formula  symmetry  experiment  method  V/N [Å³/atom]
Nb2SnSe6  C2/m  -  r²SCAN+rVV10  24
rutile HfO2  -  HfO2 (P21/c): volume = 11.53 Å³/atom (diffraction)  MACE-MPA-0 (machine-learned potential)  13